Crystal	Symmetry	Method	ΔEf [eV/atom]	experiment
CaCrB4	Cmmm, orthorhombic	r2SCAN meta-GGA	-0.4	-
RbHf4Cl5	P2/c	r2SCAN+rVV10	-1.6	-
Bi7O8(SO4)3	P1, triclinic	r2SCAN meta-GGA	-1.4	-
CsTh6Al7Ge2Si9	P-6m2, hexagonal	r2SCAN meta-GGA	-0.5	-
KMo2O4F5	P21/m, monoclinic	HSE06+D3	-2.4	-
Pd2Pt2Be3	I4/mmm	r2SCAN meta-GGA	-0.6	-
Sn2Nb2O7	P2/c, monoclinic	r2SCAN meta-GGA	-2.3	-
PbMgTeO6	P42nm, tetragonal	r2SCAN+rVV10	-1.6	-
SrCa6Ir	C2/c	r2SCAN meta-GGA	-0.2	-
Be3Ga2Si6O18	C2, monoclinic	r2SCAN meta-GGA	-2.8	-
Ga5As3S3	Pmm2	r2SCAN+rVV10	-0.6	-
Al3UMo4O20	P-1	r2SCAN+U	-2.4	-
RbK3Sc36Zr16O8	P-6m2, hexagonal	r2SCAN meta-GGA	-0.7	-
strontium oxide (SrO)	P63/mmc, hexagonal	r2SCAN meta-GGA	-2.9	SrO (Fm-3m): formation enthalpy = -592 kJ/mol (298 K, Kubaschewski thermochemical tables)
rhenium triboride (ReB3)	R-3m, rhombohedral	r2SCAN meta-GGA	-0.1	-
trirutile zinc antimonate	-	HSE06 hybrid DFT	-1.4	-